DFT (r2SCAN) run on B1 LaTe, under 4.5 GPa (remark: doubtful) finished: electron-phonon coupling constant λ = 0.461
DFT (LDA) run on BSc₂Si₂ [I4/mmm] finished: DOS within ~0.2 eV of EF = 0.531 states/eV per atom
DFT (LDA) run on Mg₃Sb₂ [P3̄m1], under 2 GPa (remark: without LO-TO splitting) finished: highest-frequency Γ mode without LO–TO splitting = 261 cm⁻¹
HSE06@PBE run on KNaTe [P4/nmm] finished: theoretical minimum direct energy gap = 2.800 eV
DFT (PBE) run on AlB2-type MgB2 [P6/mmm], at 5 GPa finished: DOS within ~0.2 eV of EF = 0.228 states/eV per atom, Fermi-surface average of vF = 8.442 10⁵ m/s
DFT (PBEsol) run on Ti2Pt2GeSi [P-4m2], +2.25% shear strain between [001] and [110] finished: lowest zone-center optical phonon frequency (negative if imaginary) = 112.7 cm⁻¹, average κL at 300 K = 24.85 W/m·K, in-plane (⊥ c) lattice thermal conductivity at 300 K = 25.28 W/m·K, κL,c(300 K) = 23.98 W/m·K, isotropic average of the lattice thermal conductivity tensor at 300 K in the absence of isotopic disorder = 25.59 W/m·K
DFT (r2SCAN) run on SrSn2Si2 [P-3m1] finished: V/N = 27.0 Å³ per atom
MACE-MPA-0 (machine-learned potential) run on Be [P6₃/mmc], ε_[0001] = -1.2%, uniaxial finished: V/N = 7.7 Å³ per atom; vs experiment: unstrained Be (P63/mmc): volume 8.11 Å³/atom (diffraction)
AM05 run on rock-salt ZnTe [Fm-3m] (remark: doubtful: it includes the strain energy of another functional's geometry) finished: relative energy vs. the wurtzite polymorph = 258.3 meV/atom
DFT (r2SCAN) run on CaCuSe₂ [P4/mmm] finished: bulk elastic modulus = 56 GPa
DFT (PBEsol) run on Se₄SnZr [I4̄] finished: enthalpy of formation = -0.58 eV/atom
DFT (PBE) run on L12 MgAg3 [Pm-3m], -2.4% biaxial strain in the (001) plane finished: V/N = 17.8 Å³ per atom; vs experiment: unstrained MgAg3 (Pm-3m): volume 17.34 Å³/atom (diffraction)